At the LDA level, a two-dimensional (2D) nanosheet of ordered In0.5Ga0.5Se (P3m1, #156) (number of layers: 1) shows an energy of cleavage of 0.2 J m-2.
According to PBE, Hf2TaNb2N5 (Imm2) has a formation energy per atom of -1.3 eV atom⁻¹.
At the LDA level, ordered Cd0.5Zn0.5Se(010) surface (Pmc21, #26) (21.6 Å thick) shows a calculated band gap Eg of 1.0 eV. Experimentally, bulk Cd0.5Zn0.5Se (alloy, F-43m) has a band gap of 2.1 eV (experimental value quoted from Adachi's 2009 compilation).
According to PET-MAD-S 1.6+D3(BJ) (machine-learned potential), BiSbBr6 (C2, #5) (remark: without LO-TO splitting) has a highest-frequency Γ mode without LO–TO splitting of 183 1/cm.
According to PBE, NbMo(010) surface (Cmmm, #65) (9.1 Å thick) has a workfunction of 4.1 eV.
According to PBE, Zn2Cd3S3Se2 (Cm) has a conduction-band effective mass of 0.10 m0.
According to optB88-vdW, MoRuN2(11-20) surface (P63/mmc, #194) (5.7 Å thick) has a workfunction of 4.8 eV.
At the r2SCAN level, a P dopant on a C site in Nb2CSn MAX phase (on 1 of 8 sublattice sites) shows a unit cell dimension a of 3.315 angstrom, a lattice parameter c of 13.71 angstrom, a mean distance between the dopant and its 6 nearest neighbours of 2.374 angstrom and a relative change in volume per atom of 2.503 %.
At the PET-MAD-S 1.6 (machine-learned potential) level, the (010) surface of LiC (Immm) (16.9 Å film) shows a surface energy σ of 1.0 J m-2.
According to PBEsol, TiWCr2C2 (P4mm) has a C33 of 527.9 GPa, a C44 of 140.3 GPa, a Voigt-Reuss-Hill Poisson ratio ν_VRH of 0.256, a vL (polycrystal) of 7.438 km s⁻¹, a polycrystalline transverse sound velocity of 4.258 km s⁻¹ and a Debye temperature ΘD from the average sound velocity of 640.1 K.
At the PBEsol level, the (110) surface of AgCuIn4 (Cmme) (7.0 Å film) shows an average nearest-neighbour interatomic distance of 2.723 angstrom, a distance between the top and bottom atomic planes of the slab of 6.054 angstrom and a minimum atomic pair distance r_min of 2.460 angstrom.
At the PBEsol level, ordered LiCl0.5Br0.5 (P4/mmm, #123) shows a calculated band gap Eg of 5.3 eV.
At the PBE level, CaGaN (P4/nmm, #129) (remark: doubtful: the k-mesh, or the interpolation on it, may be too coarse) shows a near-Fermi-level density of states (DOS, window half-width ≈ 0.4 eV) of 0.163 states/eV per atom.
According to LDA, a neutral vacant S site in HfSSe (P-3m1, #164) (24 atoms per supercell, pure elements as reference) (remark: doubtful: it includes the strain energy of another functional's geometry) has a formation energy E_f of 4.3 eV.
According to PBE+D3(BJ), a two-dimensional (2D) nanosheet of WMo2S3Se3 (Cm, #8) (2-layer slab) (remark: doubtful) has an electron affinity of 4.2 eV.
According to PBE, ordered W0.5Mo0.5Si2 (Cmmm, #65) (remark: without LO-TO splitting) has a highest-frequency Γ mode without LO–TO splitting of 427 1/cm.
At the PBE level, CoNiGeSi(010) surface (Pmn21, #31) (5.3 Å thick) shows a near-Fermi-level density of states (DOS, window half-width ≈ 0.2 eV) of 1.059 states/eV per atom.
According to r2SCAN, the (11-20) surface of theta-TaN (P-6m2) (8.9 Å film) has a near-Fermi-level density of states (DOS, window half-width ≈ 0.2 eV) of 0.479 states/eV per atom.
At the HSE06 level, monoclinic NiP2 (C2/c) (remark: doubtful: the k-points may have missed a band edge, or a crossing of bands) shows a calculated band gap Eg of 1.5 eV. Measurements on it find a band gap of 0.5 eV (monoclinic, polycrystal, thermal gap extrapolated to 0 K, resistivity vs temperature).
According to PBEsol+D3(BJ), a P dopant on a Te site (site 3 of 5) in As2Sb2SeTe5 (Cm, #8) (on 1 of 15 sublattice sites) has a calculated widest band gap in the vicinity of the Fermi level of 0.341 eV and a calculated E_LUMO − E_HOMO of 0.000 eV.
At the PBE+D3(BJ) level, a neutral vacant Mo site (next to 3 S and 3 Se) in WMoS2Se2 (P3m1, #156) (36-atom simulation cell) shows an avg. 1NN radial relaxation around the defect (+ outward, − inward) of -0.012 angstrom and a largest displacement magnitude among host-lattice atoms of 0.139 angstrom.
At the HSE06 level, TiSiC2(11-20) surface (P3m1, #156) (6.4 Å thick) shows a calculated band gap Eg of 1.7 eV.
At the PBE level, a neutral vacant La site in LaAu2 (Imma, #74) (24-atom simulation cell) shows an avg. 1NN radial relaxation around the defect (+ outward, − inward) of 0.008 angstrom and a largest displacement magnitude among host-lattice atoms of 0.209 angstrom.
At the PBE level, Ti4TaSiGe6 (P2, #3) (remark: doubtful: it includes the strain energy of another functional's geometry) shows a formation energy per atom of -0.3 eV atom⁻¹.